Simulation summary

Nb substituting for Zn in wurtzite ZnO (space group P63mc) (1 in 18) was studied in optPBE-vdW (remark: doubtful: the moment doesn't fit the electron count, so bands are partly filled on this k-mesh), where its calculated widest band gap in the vicinity of the Fermi level equals 0.862 eV and its calculated E_gap (HOMO-LUMO) equals 0.000 eV. Experimentally, undoped ZnO (wurtzite, P63mc) has a band gap of 3.35 eV (300 K, direct).
Within DFT-LDA, rhombohedral Al1 As1 In1 P1 (space group #160) is found to have a calculated widest band gap in the vicinity of the Fermi level of 0.554 eV and a calculated E_gap (HOMO-LUMO) of 0.554 eV.
coesite (silica) was studied in B3PW91, where its calculated widest band gap in the vicinity of the Fermi level equals 7.972 eV and its calculated E_gap (HOMO-LUMO) equals 7.972 eV. In experiments on SiO2 (quartz, P3121), the band gap is 9.0 eV (approximate).
Within HSE06 hybrid DFT, tungsten substituting for tin (W_Sn) in chalcopyrite zinc tin phosphide (1/8 substitution) is found to have a calculated widest band gap in the vicinity of the Fermi level of 0.987 eV, a calculated E_gap (HOMO-LUMO) of 0.987 eV, a total magnetic moment per cell of 2 μB and a highest spin moment of any atom of 1.302 μB. Experiment gives undoped ZnSnP2 (I-42d) a band gap of 1.66 eV.
Bismuth substituting for sulfur (Bi_S) (4-fold site) in orthorhombic Cl2 Li5 P1 S4 (space group #38) (25% Bi substitution) was studied in GGA-PBEsol, where its calculated widest band gap in the vicinity of the Fermi level equals 0.871 eV and its calculated E_gap (HOMO-LUMO) equals 0.000 eV.
Lead substituting for nickel (Pb_Ni) in tetragonal nickel tantalate (space group #136) (1/4 substitution) was studied in r2SCAN+rVV10, where its calculated widest band gap in the vicinity of the Fermi level equals 1.030 eV and its calculated E_gap (HOMO-LUMO) equals 1.030 eV.
CaSnN2 (space group I-42d) was studied in HISS, where its calculated widest band gap in the vicinity of the Fermi level equals 3.161 eV and its calculated E_gap (HOMO-LUMO) equals 3.161 eV. Experimentally, CaSnN2 (R-3m) has a band gap of 2.3 eV (UV-vis diffuse reflectance).
Cadmium substituting for zinc (Cd_Zn) in rhombohedral H1 Na1 Se1 Zn1 (space group #166) (1/8 substitution) was studied in HSE06 hybrid DFT, where its calculated widest band gap in the vicinity of the Fermi level equals 3.159 eV and its calculated E_gap (HOMO-LUMO) equals 3.159 eV.